Calculated properties

Q: What does r2SCAN meta-GGA give for cubic Laves phase ZrZn2 (remark: without LO-TO splitting)?
A: The highest Γ-point phonon frequency is 268 cm⁻¹.

Q: What does r2SCAN meta-GGA give for CoNi3Si8 (space group I4/mmm)?
A: The ΔE vs. P4/mmm order is -5.548 meV atom⁻¹.

In experiments on unstrained BeO (P63mc), the volume is 6.90 Å³/atom (diffraction).
Task: estimate the SevenNet-l3i5+D3(BJ) (machine-learned potential) result for wurtzite beryllia (space group P6_3mc) (+2.4% biaxial strain in the (0001) plane).
Answer: volume per atom 7.1 Å^3/atom

Task: estimate the GGA-PBE result for a sheet of TaReS4.
Answer: ionisation energy 5.70 eV

Task: estimate the r2SCAN meta-GGA result for a 2D sheet of ZnPbCl6.
Answer: conduction-band effective mass 1.67 m₀

Q: What does SevenNet-0 (machine-learned potential) give for PbSiGe2 (space group R3m) (remark: doubtful: it relaxed to a cell whose proportions differ from the given one's by over 8%)?
A: The elastic constant C44 is 8.27 GPa.

Task: estimate the GW (G₀W₀@PBE) result for ordered Hf0.5Zr0.5Se2 (space group P-3m1) (+2% biaxial strain in the (0001) plane).
Answer: calculated energy band gap 0.85 eV

Task: estimate the rSCAN result for SnGeSiN4 (space group Pm) (+4.5% biaxial strain in the (100) plane).
Answer: hole eff. mass (directional harmonic avg.) 1.320 m₀

Task: estimate the HSE06 hybrid DFT result for ordered MgS0.5Se0.5 (space group Ima2).
Answer: calculated energy band gap 3.79 eV

Q: What does GGA-PBE give for B2 WMo (space group Pm-3m) (started as P4/mmm) (remark: doubtful: it includes the strain energy of another functional's geometry)?
A: The ΔE relative to the CsCl-type structure is 2.07 meV atom⁻¹.

Q: What does GGA-PBE give for alpha-berlinite (aluminum orthophosphate) (remark: doubtful)?
A: The hole eff. mass (directional harmonic avg.) is 3.958 m₀.

Q: What does HSE06 hybrid DFT give for BAlP2 (space group P3m1)?
A: The calculated energy band gap is 1.26 eV.

Q: What does GGA-PBEsol give for ZnSiS3 (space group Cc) (remark: doubtful)?
A: The conduction-band effective mass is 0.48 m₀.

Task: estimate the PET-MAD-S 1.6 (machine-learned potential) result for HfSiC2 (space group P63mc) (remark: without LO-TO splitting).
Answer: highest Γ-point phonon frequency 892 cm⁻¹

Task: estimate the GGA-PBEsol result for Cs4MgAs2Cl12 (space group R-3m) (+1% biaxial strain in the (10-10) plane).
Answer: E_strain 0.414 meV atom⁻¹ and ⟨σ∥⟩ (tension positive) 0.310 GPa

Q: What does MACE-MPA-0 (machine-learned potential) give for ordered LiTa0.5Nb0.5Se3 (space group R3)?
A: The volume per atom is 22.7 Å^3/atom.

Q: What does rev-vdW-DF2 give for AsMnO3 (space group I4mm)?
A: The ρ_calc is 4.984 g/cm³, the average distance from each atom to its closest neighbor is 1.893 Å, the unit-cell edge length a is 5.111 Å, the lattice constant c is 9.072 Å and the average nearest-neighbor distance at the 4-coordinate As site is 2.120 Å.

Q: What does PBE0@PBE give for ordered LiTa0.5Nb0.5O3 (space group R3)?
A: The calculated energy band gap is 6.72 eV.

Q: What does GGA-PBEsol give for ZrSiC2 (space group P6_3mc)?
A: The conduction-band effective mass is 0.45 m₀.

Task: estimate the r2SCAN meta-GGA result for Pb2HfTiO6 (space group P4mm) (remark: doubtful: it includes the strain energy of another functional's geometry).
Answer: E − E(Pmm2) -5.50 meV atom⁻¹

Q: What does r2SCAN meta-GGA give for hafnium mononitride (HfN) (space group P6_3/mmc) (+1.6% uniaxial strain along [0001])?
A: The mean density of states in a window of roughly ±0.2 eV centred on EF is 0.263 states/eV per atom, the E_strain is 4.690 meV atom⁻¹ and the stress along the uniaxial loading direction (positive for tension) is 8.623 GPa.

Task: estimate the rev-vdW-DF2 result for lead metagermanate (PbGeO3) (space group Cmcm) (remark: doubtful: it includes the strain energy of another functional's geometry).
Answer: enthalpy of formation -1.53 eV atom⁻¹

Q: What does GGA-PBEsol give for ordered Mg0.5Cd0.5Sn4Se5 (space group P3m1)?
A: The volume per atom is 31.4 Å^3/atom.

Task: estimate the PBE+U result for CsZnNiF6 (space group Imma).
Answer: enthalpy of formation -2.47 eV atom⁻¹